At the DFT-r2SCAN level, a neutral O vacancy (VO) (site 3 of 4) in Na3LiAl4O8 (sodium lithium aluminum oxide) in C2, #5 (32-site supercell) shows a largest shift of a host atom of 0.400 Å.
According to DFT-PBEsol, the Ge3Si2C (11-20) surface in P3m1, #156 (5.6 Å thick) has a work function of 4.61 eV.
At the PET-OMAD-S (machine-learned potential) level, the ZnSnPAs (010) surface in Cc, #9 (4.1 Å thick) shows a surface energy of 0.61 J/m².
At the DFT-PBEsol level, a Pb dopant on an In site (PbIn) in delafossite silver indium oxide in R-3m, #166 (on 1 of 7 sublattice sites) shows a substitution energy of 1.97 eV.
At the BLYP+D3(BJ) level, a 2D form of Al2Ga2TeSeS2 shows an energy of mixing from Ga4TeSeS2 and Al4TeSeS2 as such sheets of -30.98 meV/atom.
At the DFT-r2SCAN level, a neutral Al vacancy (VAl) (next to 3 P and 1 Sb) in Al3PAsSb in P3m1, #156 (24-site supercell) shows a mean outward shift of the defect site's first shell of neighbours of 0.014 Å and a largest shift of a host atom of 0.403 Å.
At the MACE-MPA-0 (machine-learned potential) level, neutral B in an interstitial position (B_{i}) in Hf5C2N3 in C2/m, #12 (30-atom supercell, referenced to the pure elements) shows a defect formation energy of 3.33 eV.
At the DFT-PBEsol level, tetragonal scheelite bismuth vanadium tetraoxide shows a volume of 12.6 Å³ per atom. When BiVO4 (Pbcn) is measured, the volume is 13.51 Å³/atom (diffraction).
At the DFT-r2SCAN level, a Ge dopant on an Al site (GeAl) (site 2 of 2) in Al2Ga3As5 (aluminum gallium arsenide) in Cm, #8 (on 1 of 6 sublattice sites) (remark: doubtful: it includes the strain energy of another functional's geometry) shows a substitution energy of 2.03 eV.
According to DFT-HSE06, HfZrTi2O8 (hafnium zirconium titanium oxide) in Imm2, #44 has a calculated widest gap near the Fermi level of 3.898 eV and a calculated gap between filled and empty levels of 3.898 eV.
At the HSEsol level, a 2D form of WMoSe4 (tungsten molybdenum selenide) in Pmmn, #59 (N = 2 layers) shows an ionization potential of 5.48 eV.
According to DFT-PBEsol, the (100) surface of NiCu5 in C2/m (6.1 Å film) has a work function of 4.99 eV.
According to DFT-r2SCAN, NaSn2 in C2/m has a density of states within about 0.4 eV of the Fermi level of 0.122 states/eV per atom.
At the PBE+D3(BJ) level, a neutral Se vacancy (VSe) (site 4 of 6) in HfSnPtSe6 (hafnium tin platinum selenide) in P3m1, #156 (36-site supercell) (remark: doubtful: the moment doesn't fit the electron count, so bands are partly filled on this k-mesh) shows a net spin moment of the cell of 1.336 μB and a largest spin moment on one atom of 0.188 μB.
At the DFT-PBEsol level, SiGe in Imm2 shows an energy of formation of 0.02 eV per atom.
According to DFT-PBEsol, the (11-20) surface plane of ZrTaNb2N4 (zirconium tantalum niobium nitride) in P3m1, #156 (4.5 Å thick) has a work function of 3.94 eV.